{"compound": "Ge2Sn", "space_group": "P3m1", "method": "DFT (PBE)", "cell parameter a [Å]": 4.267, "lattice parameter c [Å]": 21.25, "mass density [g/cc]": 5.234, "average nearest-neighbour interatomic distance [Å]": 2.598, "shortest bond length from Ge to its first coordination sphere [Å]": 2.525, "longest Ge–neighbour distance in the first coordination sphere [Å]": 2.705}
{"compound": "Pb2InVO6", "space_group": "Pmm2", "method": "rev-vdW-DF2", "cell parameter a [Å]": 3.785, "lattice constant b [Å]": 7.612, "lattice parameter c [Å]": 5.104, "mass density [g/cc]": 7.635, "average nearest-neighbour interatomic distance [Å]": 1.980}
{"compound": "Cu2NiTi3S8", "space_group": "R-3m", "system": "-1.6% (0001) biaxial strain", "method": "DFT (PBE)", "cell parameter a [Å]": 6.880, "lattice parameter c [Å]": 17.74, "mass density [g/cc]": 4.014, "average nearest-neighbour interatomic distance [Å]": 2.296, "shortest bond length from Ti to its first coordination sphere [Å]": 2.428, "longest Ti–neighbour distance in the first coordination sphere [Å]": 2.434}
{"compound": "LiHgMnF6", "space_group": "C2/c", "method": "PBE+U", "cell parameter a [Å]": 5.446, "lattice constant b [Å]": 8.945, "lattice parameter c [Å]": 10.12, "β (conventional cell) [degrees]": 90.90}
{"compound": "NaAsSeTe", "space_group": "P3m1", "method": "DFT (PBEsol)", "cell parameter a [Å]": 4.613, "lattice parameter c [Å]": 7.164, "mass density [g/cc]": 3.830, "average nearest-neighbour interatomic distance [Å]": 2.651}
{"compound": "CdSn3O4", "space_group": "P4mm", "method": "rev-vdW-DF2", "cell parameter a [Å]": 5.439, "lattice parameter c [Å]": 4.660, "mass density [g/cc]": 6.415, "average nearest-neighbour interatomic distance [Å]": 2.215}
{"compound": "ZrSn3Se8", "space_group": "P-3m1", "method": "PBE+D3(BJ)", "cell parameter a [Å]": 7.643, "lattice parameter c [Å]": 5.983, "mass density [g/cc]": 5.921, "average nearest-neighbour interatomic distance [Å]": 2.708, "shortest bond length from Se to its first coordination sphere [Å]": 2.706, "longest Se–neighbour distance in the first coordination sphere [Å]": 2.741}
{"compound": "Sr2YNi3O7", "space_group": "Pmm2", "method": "PBE+U", "cell parameter a [Å]": 3.764, "lattice constant b [Å]": 3.946, "lattice parameter c [Å]": 11.32}
{"compound": "cubic perovskite potassium niobate", "system": "+1.2% axial strain in the [111] direction", "method": "DFT (PBEsol)", "cell parameter a [Å]": 3.993, "mass density [g/cc]": 4.695, "average nearest-neighbour interatomic distance [Å]": 2.159, "shortest bond length from Nb to its first coordination sphere [Å]": 1.997, "longest Nb–neighbour distance in the first coordination sphere [Å]": 1.997, "avg. transverse strain ε_T [%]": -0.337, "lab value": "unstrained KNbO3 (cubic perovskite, Pm-3m): density 4.634 g/cm³ (calculated from crystal structure); unstrained KNbO3 (cubic, Pm-3m): a = 4.022 Å (phase above 435 C)"}
{"compound": "WMoO6", "system": "2D slab", "method": "DFT (PBEsol)", "cell parameter a [Å]": 3.714, "lattice constant b [Å]": 3.806, "average nearest-neighbour interatomic distance [Å]": 1.780, "height difference Δz between the highest and lowest atoms [Å]": 6.322}
{"compound": "NbWGeSi3", "space_group": "Amm2", "system": "+1.2% (100) biaxial strain", "method": "DFT (PBEsol)", "cell parameter a [Å]": 4.593, "lattice constant b [Å]": 4.659, "lattice parameter c [Å]": 8.171, "mass density [g/cc]": 8.236, "average nearest-neighbour interatomic distance [Å]": 2.659, "shortest bond length from Nb to its first coordination sphere [Å]": 2.654}
{"compound": "TaNb4N5", "space_group": "Amm2", "system": "+0.8% (001) biaxial strain", "method": "r2SCAN meta-GGA", "cell parameter a [Å]": 2.902, "lattice constant b [Å]": 2.974, "lattice parameter c [Å]": 25.43, "mass density [g/cc]": 9.418, "average nearest-neighbour interatomic distance [Å]": 2.231, "shortest bond length from N to its first coordination sphere [Å]": 2.212}
{"compound": "HfTaSe4", "space_group": "P2/m", "system": "+1.2% biaxial strain in the (100) plane", "method": "PBE+D3(BJ)", "cell parameter a [Å]": 6.063, "lattice constant b [Å]": 3.606, "lattice parameter c [Å]": 6.269, "mass density [g/cc]": 8.182, "average nearest-neighbour interatomic distance [Å]": 2.620, "shortest bond length from Se to its first coordination sphere [Å]": 2.609}
{"compound": "rock-salt rubidium chloride", "method": "DFT (PBEsol)", "cell parameter a [Å]": 6.544, "mass density [g/cc]": 2.866, "average nearest-neighbour interatomic distance [Å]": 3.272, "lab value": "a = 6.55 Å, density 2.797 g/cm³ (rock salt, 300 K, X-ray density)"}
{"compound": "MgAg2Cd", "space_group": "Fm-3m", "method": "DFT (PBEsol)", "cell parameter a [Å]": 6.589, "mass density [g/cc]": 8.184, "average nearest-neighbour interatomic distance [Å]": 2.853, "lab value": "a = 6.639 Å (diffraction)"}
{"compound": "GeBiSbTe4", "space_group": "R3m", "method": "rVV10", "cell parameter a [Å]": 4.391, "lattice parameter c [Å]": 42.02, "mass density [g/cc]": 6.487, "average nearest-neighbour interatomic distance [Å]": 3.058}